Simulation summary

Compound & Symmetry & System & Functional & Remark & Result & experiment \\
\hline
MoHf$_{2}$N$_{3}$ & Immm & under 12 GPa & r²SCAN & - & a-axis length 3.098 Å; unit cell dimension b 4.407 Å; unit-cell parameter c 9.392 Å; volumetric mass density 12.82 g/cc; mean nearest-neighbour distance 2.177 Å & - \\
Ge$_{2}$CO$_{2}$ & I-4m2 & biaxially strained by -1.6% in the (001) plane & PBE+D3(BJ) & - & cell volume per atom 12.0 Å^3/atom & - \\
AlRh$_{2}$Ti & P4/mmm & - & MACE-MPA-0 (machine-learned potential) & - & cell volume per atom 14.2 Å^3/atom & - \\
chalcopyrite copper aluminum ditelluride & - & -1.2% axial strain in the [110] direction & SevenNet-l3i5 (machine-learned potential) & - & E$_{strain}$ 0.755 meV per atom; uniaxial tensile stress (negative in compression) -0.722 GPa & - \\
Ta$_{2}$HfC$_{3}$ & P-3m1 & - & PBE & - & cell volume per atom 11.6 Å^3/atom & - \\
ordered Cd$_{0.5}$Zn$_{0.5}$Cl$_{2}$ & C2/m & biaxially strained by +2.4% in the (100) plane & PBE+D3(BJ) & - & cell volume per atom 23.7 Å^3/atom & - \\
Na$_{4}$TeO$_{5}$ & P-1 & biaxially strained by -1.2% in the (100) plane & PET-OMat-S+D3(BJ) (machine-learned potential) & - & E$_{strain}$ 1.662 meV per atom; mean biaxial stress (tension positive) -1.883 GPa & - \\
WHfS4 & P-6m2 & - & MS2 & - & density of states N(E) averaged over approximately E$_{F}$ ± 0.2 eV 0.219 states/eV per atom & - \\
FeLaSi & P4/nmm & +1% strain along the [110] axis, no transverse cell relaxation & PBE & - & density of states N(E) averaged over approximately E$_{F}$ ± 0.2 eV 0.943 states/eV per atom; E$_{strain}$ 1.179 meV per atom; uniaxial tensile stress (negative in compression) 1.877 GPa & - \\
Ti$_{3}$CaSr$_{2}$O$_{9}$ & Cmmm & +2% axial strain in the [010] direction & MACE-MPA-0 (machine-learned potential) & - & E$_{strain}$ 3.854 meV per atom; uniaxial tensile stress (negative in compression) 5.082 GPa & - \\
RbCuTiN2 & P-4m2 & - & RPBE & doubtful: it includes the strain energy of another functional's geometry & formation enthalpy -0.38 eV/atom & - \\
In$_{2}$PO$_{5}$ & P-1 & biaxially strained by -0.5% in the (001) plane & PBEsol & - & calculated E$_{g}$ (direct) 2.557 eV & - \\
NbBiPb$_{2}$O$_{6}$ & Amm2 & biaxially strained by -3% in the (010) plane & r²SCAN & - & cell volume per atom 16.5 Å^3/atom & - \\
hexagonal diamond silicon & P6$_{3}$/mmc & - & SevenNet-l3i5 (machine-learned potential) & - & cell volume per atom 20.4 Å^3/atom & Si (Fd-3m): volume 20.02 Å³/atom (diffraction) \\
19H-silicon carbide & - & under biaxial strain of +3% in the (0001) plane, other dimensions fixed & r²SCAN & - & mean nearest-neighbour distance 1.902 Å; shortest C nearest-neighbour distance 1.898 Å; first-shell C bond distance (max.) 1.932 Å & - \\
CrCo$_{2}$CuO$_{4}$ & C2/m & biaxially strained by +1% in the (001) plane & PBEsol & - & a-axis length 11.59 Å; unit cell dimension b 2.876 Å; unit-cell parameter c 4.882 Å; volumetric mass density 6.148 g/cc; mean nearest-neighbour distance 1.892 Å; shortest Cr nearest-neighbour distance 1.893 Å & - \\
Sr2NbTiO6 & P4/mmm & +1% uniaxial strain along [001] & PBE & - & a-axis length 3.995 Å; unit-cell parameter c 8.091 Å; volumetric mass density 5.298 g/cc; mean nearest-neighbour distance 2.151 Å; shortest Ti nearest-neighbour distance 1.997 Å; first-shell Ti bond distance (max.) 2.014 Å & - \\
FeCo2 & C2/m & -1.5% uniaxial strain along [001] & PBEsol & - & cell volume per atom 10.6 Å^3/atom & - \\
SnCu$_{2}$Tl$_{2}$S$_{4}$ & Ibam & biaxially strained by -1.2% in the (100) plane & PBEsol & - & a-axis length 5.288 Å; unit cell dimension b 11.18 Å; unit-cell parameter c 13.20 Å; volumetric mass density 6.665 g/cc; mean nearest-neighbour distance 2.500 Å; shortest S nearest-neighbour distance 2.270 Å & SnCu2Tl2S4 (Ibam): a = 5.379, b = 11.268, c = 13.413 Å (175 K, diffraction, on the paper's own axes) \\
CoBa$_{2}$S$_{2}$Br$_{2}$ & I4/mmm & ferromagnetic (101) planes stacked antiferromagnetically & PBE & - & density of states N(E) averaged over approximately E$_{F}$ ± 0.4 eV 0.479 states/eV per atom; largest on-site spin moment 1.972 μB; energy relative to the ferromagnetically initialized state -10.02 meV per Co atom & - \\
ordered W$_{0.25}$Mo$_{0.75}$S$_{1.5}$Se$_{0.5}$ & Cm & biaxially strained by +1.5% in the (100) plane & r2SCAN+D3(BJ) & - & a-axis length 25.52 Å; unit cell dimension b 3.249 Å; unit-cell parameter c 5.624 Å; volumetric mass density 5.989 g/cc; mean nearest-neighbour distance 2.430 Å; shortest W nearest-neighbour distance 2.408 Å & - \\
AlFeCrSb & P2$_{1}$ & +1% axial strain in the [001] direction & PBE & - & magnetic moment per atom 0.99 μB/atom & - \\
SnMn$_{3}$ & P6$_{3}$/mmc & ferromagnetic (0001) planes stacked antiferromagnetically & LAK & - & cell volume per atom 18.3 Å^3/atom & - \\
Na$_{4}$PNF$_{2}$ & P3m1 & under 6 GPa & PBE & - & a-axis length 3.647 Å; unit-cell parameter c 10.03 Å; volumetric mass density 2.516 g/cc; mean nearest-neighbour distance 2.163 Å; shortest Na nearest-neighbour distance 2.105 Å; first-shell Na bond distance (max.) 2.441 Å & - \\